DFT results

SrCuIn2Ge (I4mm); GGA-PBEsol (remark: without LO-TO splitting); ω_max(Γ) 229 cm⁻¹
tetragonal Hf2PtPd (P4/mmm, tetragonal); GGA-PBEsol; calculated band gap E_g 0.00 eV
KZrAsO5 (C2/c); HSE; volume per atom 14.6 Å³/atom
rhombohedral InAlSe3 (R3c, rhombohedral); DFT-LDA; E_form -0.63 eV/atom
cubic Laves phase ZrNi2; r²SCAN; calculated density 8.385 g/cm^3; mean nearest-neighbour (NN) spacing 2.585 Å; lattice parameter along the a axis 6.914 Å; average Zr-site bond length (16 nearest neighbors) 2.898 Å [experiment: a = 6.925 Å (diffraction)]
orthorhombic YAuC2 (Amm2, orthorhombic), in the YRhC2 lattice; r²SCAN; calculated band gap E_g 0.00 eV
cooperite (platinum(II) sulfide), +1.5% [001]/[100] shear strain; LAK; calculated band gap E_g 0.80 eV [experiment: PtS (tetragonal, B17, P42/mmc): band gap = 0.64 eV (polycrystal, thermal gap, p-type)]
orthorhombic InGa2P2Sb (Imm2, orthorhombic), uniaxial strain ∥ [010]: -2.25%; HSE; volume per atom 24.5 Å³/atom